First-principles data

* bismuth scandium oxide (BiScO$_{3}$) [P3m1, #156]: SevenNet-0 (machine-learned potential) cell volume per atom 13.9 Å3/atom [experiment: BiScO3 (C2): volume = 13.73 Å³/atom (diffraction)]